First-principles data

BaMnAlIn2 [P4/mmm] / WC / density of states within about 0.2 eV of the Fermi level 0.461 states/eV per atom
WTi2Al3 [Amm2] / DFT-r2SCAN / density of states within about 0.2 eV of the Fermi level 0.631 states/eV per atom
AsGa4N2P [P3m1] / DFT-r2SCAN / density of states within about 0.2 eV of the Fermi level 0.057 states/eV per atom
L12 Fe3Ge, magnetic moments in a 120° arrangement / DFT-PBEsol / density of states within about 0.2 eV of the Fermi level 1.685 states/eV per atom / mean Fermi velocity 1.160 10⁵ m/s / largest spin moment on one atom 1.734 μB / energy relative to the parallel start 216.6 meV per Fe atom; vs experimental value: Fe3Ge (Pm-3m): ordered moment = 2.2 μB (for Fe, by magnetisation measurements)
BaPt4Y [F-43m] / WC / density of states within about 0.2 eV of the Fermi level 0.696 states/eV per atom
CrPt7 [Fm-3m] / DFT (LDA) / density of states within about 0.2 eV of the Fermi level 1.550 states/eV per atom / largest spin moment on one atom 2.691 μB
AuBa2Ca [Pmmn], biaxial ε_∥ = -0.8%, (100) plane / DFT-r2SCAN / density of states within about 0.2 eV of the Fermi level 1.143 states/eV per atom / energy relative to the unstrained cell 0.454 meV/atom / mean in-plane stress, positive in tension -0.198 GPa
AgSn2Se3 [Immm], +2% biaxial strain in the (001) plane, other dimensions held / DFT-PBEsol / density of states within about 0.2 eV of the Fermi level 0.367 states/eV per atom / energy relative to the unstrained cell 8.307 meV/atom / mean in-plane stress, positive in tension 2.746 GPa